DFT results

crystal & symmetry & case & theory & remark & top zone-centre optical mode [cm-1] & measured \\
\hline
Ge13C & I-4m2 & - & PET-OMat-S (machine-learned potential) & without LO-TO splitting & 451 & - \\
MgInCl5 & Immm & - & SevenNet-l3i5 (machine-learned potential) & without LO-TO splitting & 429 & - \\
GeH₃Cl & Cmc2₁ & - & PET-OMAD-S+D3(BJ) (machine-learned potential) & without LO-TO splitting & 2116 & - \\
C30H32N2O2 & P-1 & at 4 GPa & PET-MAD-S 1.6+D3(BJ) (machine-learned potential) & without LO-TO splitting & 3220 & - \\
Mo₂FePt₉ & P4/mmm & - & DFT (PBEsol) & doubtful; without LO-TO splitting & 206 & - \\
CoAu₃ & I4/mmm & - & MACE-MPA-0 (machine-learned potential) & not the ground state; without LO-TO splitting & 150 & - \\
Ba₂SbGeAs & P2₁/m & - & PET-OMat-S (machine-learned potential) & without LO-TO splitting & 228 & - \\
W₂CrMn & Fm3̄m & - & SevenNet-l3i5 (machine-learned potential) & without LO-TO splitting & 235 & - \\
PdIr₃Ge₂ & P6̄m2 & - & PET-OMat-S (machine-learned potential) & without LO-TO splitting & 232 & - \\
p-chloranil (C₆Cl₄O₂) & - & under 1.5 GPa & SevenNet-l3i5+D3(BJ) (machine-learned potential) & without LO-TO splitting & 1715 & C6Cl4O2 (P21/c) at ambient pressure: highest zone-centre phonon = 1690 cm⁻¹ (powder, FTIR absorption) \\
Sr3In2Cu2O5Se2 & I4/mmm & - & SevenNet-l3i5 (machine-learned potential) & without LO-TO splitting & 678 & - \\
Zn₄Hg₂S₅Se & P3m1 & - & Stillinger-Weber (force field) & without LO-TO splitting & 457 & - \\